First-principles data

PdNiMg<sub>2</sub> (space group Fm-3m, #225) / r2SCAN meta-GGA / mean atomic volume 14.8 Å^3/atom
IrCoCl<sub>6</sub> (space group P1, #1) / r2SCAN+U+rVV10 / mean atomic volume 22.2 Å^3/atom
PtHfY (space group Pnma, #62) / r2SCAN meta-GGA / mean atomic volume 22.6 Å^3/atom
FeMnCr<sub>2</sub>N (space group P4/mmm, #123) / r2SCAN meta-GGA / mean atomic volume 11.6 Å^3/atom
Cu<sub>2</sub>TlF<sub>4</sub> (space group C2/c, #15) / r2SCAN+U / mean atomic volume 14.8 Å^3/atom
NiZnF<sub>4</sub> (space group C2/c, #15) / r2SCAN+U / mean atomic volume 11.0 Å^3/atom
YSc<sub>2</sub>CBi (space group P4/mmm, #123) / r2SCAN meta-GGA / mean atomic volume 20.6 Å^3/atom
GaMnNbC (space group P-3m1, #164) / r2SCAN meta-GGA / mean atomic volume 13.0 Å^3/atom
CeSrNa<sub>2</sub>Cl<sub>8</sub> (space group P2/m, #10) / r2SCAN+rVV10 / mean atomic volume 28.7 Å^3/atom
PdNi<sub>4</sub>La<sub>2</sub>Si<sub>3</sub> (space group P-4m2, #115) / r2SCAN meta-GGA / mean atomic volume 16.4 Å^3/atom
Cu<sub>2</sub>GeSe<sub>4</sub> (space group I-42m, #121) / r2SCAN meta-GGA / mean atomic volume 22.6 Å^3/atom
Mn2FeN2 (space group I4/mmm) / r2SCAN meta-GGA / mean atomic volume 10.3 Å^3/atom
Pt<sub>6</sub>MgSc (space group P4/mmm, #123) / r2SCAN meta-GGA / mean atomic volume 15.4 Å^3/atom
AuFeSc<sub>2</sub> (space group P4/mmm, #123) / r2SCAN meta-GGA / mean atomic volume 17.8 Å^3/atom
Pt<sub>12</sub>VTi<sub>3</sub> (space group P4/mmm, #123) / r2SCAN meta-GGA / mean atomic volume 15.0 Å^3/atom
RbCdBr3 (space group Pnma) / r2SCAN+rVV10 / mean atomic volume 30.7 Å^3/atom
In<sub>2</sub>RhMg<sub>2</sub> (space group Ibam, #72) / r2SCAN meta-GGA / mean atomic volume 21.5 Å^3/atom
Pt2Ga (space group Fm-3m) / r2SCAN meta-GGA / mean atomic volume 16.4 Å^3/atom [expt.: Pt2Ga (Pmma): volume = 14.67 Å³/atom (diffraction)]
ordered Ta<sub>0.75</sub>Nb<sub>0.25</sub>Cr<sub>2</sub> (space group P3m1, #156) / r2SCAN meta-GGA / mean atomic volume 13.7 Å^3/atom
ZnRaS<sub>2</sub> (space group Cmcm, #63) / r2SCAN+rVV10 / mean atomic volume 25.6 Å^3/atom
AlRh<sub>2</sub>Mg<sub>3</sub>Y<sub>3</sub> (space group P-62m, #189) / r2SCAN meta-GGA / mean atomic volume 21.6 Å^3/atom
Fr2AgAmCl6 (space group Fm-3m) / r2SCAN+rVV10 / mean atomic volume 31.3 Å^3/atom
Pt<sub>3</sub>PdEu<sub>4</sub> (space group Pmm2, #25) / r2SCAN meta-GGA / mean atomic volume 24.4 Å^3/atom
ZnTlCsF<sub>4</sub> (space group P2<sub>1</sub>/m, #11) / r2SCAN meta-GGA / mean atomic volume 20.0 Å^3/atom
Mg<sub>2</sub>La<sub>5</sub> (space group C2/m, #12) / r2SCAN meta-GGA / mean atomic volume 34.7 Å^3/atom
Fe2As3P (space group Pm) / r2SCAN meta-GGA / mean atomic volume 14.4 Å^3/atom
SnVSb (space group Fddd, #70) / r2SCAN meta-GGA / mean atomic volume 20.4 Å^3/atom
ErTbRb<sub>2</sub>Se<sub>4</sub> (space group P2/m, #10) / r2SCAN+rVV10 / mean atomic volume 29.9 Å^3/atom
NpBaO<sub>3</sub> (space group Pnma, #62) / r2SCAN+U / mean atomic volume 17.1 Å^3/atom
Bi<sub>4</sub>SnIn<sub>2</sub>Ba<sub>2</sub> (space group C2/m, #12) / r2SCAN+rVV10 / mean atomic volume 34.2 Å^3/atom
ordered K<sub>0.5</sub>Na<sub>0.5</sub>FeI<sub>4</sub> (space group C2/m, #12) / r2SCAN+U+rVV10 / mean atomic volume 42.3 Å^3/atom
Au<sub>2</sub>AcBr<sub>8</sub> (space group I422, #97) / r2SCAN+rVV10 / mean atomic volume 31.5 Å^3/atom